Simulation summary

Within DFT (PBEsol), the (11-20) surface of HfVN2 (P-6m2) (8.9 Å film) is found to have a net magnetic moment μ of 0.17 Bohr magnetons per atom.

Within DFT (PBEsol), a (110) slab of Heusler FeCo₂Ge (Fm3̄m) (d_slab = 6.0 Å) is found to have a net magnetic moment μ of 1.23 Bohr magnetons per atom.

Within DFT (PBEsol), a 2D sheet of VNbAs₂Br₂ is found to have a net magnetic moment μ of 0.17 Bohr magnetons per atom.

Experimentally, GeCrTe3 (R-3) has a saturation moment per atom of 0.6 μB (layered van der Waals honeycomb, single crystal, 2 K, isothermal magnetization). GeCrTe₃ (R3̄) was studied in r2SCAN meta-GGA, where its net magnetic moment μ equals 0.60 Bohr magnetons per atom.

The (110) surface of L10 NiPt (P4/mmm) (5.8 Å film) was studied in LDA (VWN), where its net magnetic moment μ equals 0.53 Bohr magnetons per atom.

Within DFT (PBEsol), TiWNi₂ (P4/mmm) is found to have a net magnetic moment μ of 0.00 Bohr magnetons per atom.

Na6MnCl8 (Fm-3m) was studied in HSE06 hybrid DFT, where its net magnetic moment μ equals 0.33 Bohr magnetons per atom.

Mn3FeCo4B4 (Amm2) was studied in DFT (PBEsol), where its net magnetic moment μ equals 0.76 Bohr magnetons per atom.

Within DFT (PBE), a (100)-oriented film of Mn₂As (ca. 7 Å thick) is found to have a net magnetic moment μ of 1.72 Bohr magnetons per atom.

4H-Ba₀.₅Sr₀.₅MnO₃ was studied in r2SCANh (remark: not the ground state), where its net magnetic moment μ equals 0.60 Bohr magnetons per atom.

A (112̄0) slab of CdMnTe₂ (R3m) (d_slab = 4.6 Å) was studied in DFT (PBE) (remark: not the ground state), where its net magnetic moment μ equals 1.25 Bohr magnetons per atom.

Within DFT (PBEsol), a (111)-oriented film of Au (~7 Å thick, outermost Au replaced by Fe) is found to have a net magnetic moment μ of 2.02 Bohr magnetons per atom.

A (100) slab of D022 VPd₃ (I4/mmm) (d_slab = 3.8 Å) was studied in WC, where its net magnetic moment μ equals 0.47 Bohr magnetons per atom.

Within DFT (PBE), a (101̄0) slab of FeBC (P6₃mc) (d_slab = 7.1 Å) is found to have a net magnetic moment μ of 0.84 Bohr magnetons per atom.

A (100) slab of Mn₂FeSn (Ama2) (d_slab = 8.6 Å) was studied in DFT-LDA, where its net magnetic moment μ equals 2.25 Bohr magnetons per atom.

CrTiHfN3 (Imm2) was studied in DFT (PBE), where its net magnetic moment μ equals 0.35 Bohr magnetons per atom.